DFT results

Compound; Space group; System; Functional; Volume [Å^3/atom]; lab value
B2 RhGa; Pm-3m, cubic; -; PBEsol; 13.5; volume = 13.55 Å³/atom (diffraction)
Nb10PbSi; C2/m, monoclinic; -; HSE12s; 17.9; -
TiNbNi; I4mm, tetragonal; -; SevenNet-0 (machine-learned potential); 15.0; -
β-cristobalite-type GeO2; I-42d; -1.2% uniaxial strain along [001]; PBEsol; 16.0; unstrained GeO2 (P42/mnm): volume = 9.22 Å³/atom (diffraction)
InAl3As2Sb2; Cm, monoclinic; -; r2SCAN; 27.4; -
Al2STe2; I41md, tetragonal; -; MS-PBEl; 35.4; -
LaAl; P21/m, monoclinic; -; PBEsol; 28.2; -
BaSrGe4As4; P2/m, monoclinic; -; r2SCAN+rVV10; 24.5; -
Ba4SiGeO8; Pmn21, orthorhombic; -; r2SCAN; 16.5; -
B2NP; P-4m2, tetragonal; +1.6% biaxial strain in the (001) plane; LAK; 9.1; -
D022 zirconium trialuminide; -; -; HSE06; 17.5; -
In2GaAlO6; P-6m2, hexagonal; -; r2SCAN; 11.2; -
AlB2N3; I-4m2, tetragonal; at 6 GPa; PET-MAD-S 1.6 (machine-learned potential); 7.1; -
Sc2AsSe; C2/m, monoclinic; -; PET-MAD-S 1.6 (machine-learned potential); 20.4; -
LuSbO4; C2/m, monoclinic; -; PBEsol; 14.8; -
Nb2Rh; I4/mcm, tetragonal; -; r2SCAN+D3(BJ)-ATM; 16.9; -
ZnGePAs; R3m; at 2 GPa; PET-OMat-S (machine-learned potential); 21.5; -
Sr3Ca3Pt3AgAu2; C2, monoclinic; -; r2SCAN; 26.1; -
Y3Co2Ga; P4/mmm, tetragonal; -2.25% biaxial strain in the (001) plane; HSE06; 20.8; -
L11 PtPd; R-3m, rhombohedral; -; EAM (force field); 14.7; -
SnSi3O8; P-4; -; SevenNet-l3i5+D3(BJ) (machine-learned potential); 15.8; -
Sb2S; P4/nmm, tetragonal; -; rVV10; 27.4; -
LuAgSSe; R-3m, rhombohedral; -; PET-MAD-S 1.6 (machine-learned potential); 22.4; -
wurtzite ZnTe; P63mc; -1.5% uniaxial strain along [11-20]; PBEsol; 27.8; unstrained ZnTe (P63mc): volume = 27.59 Å³/atom (diffraction)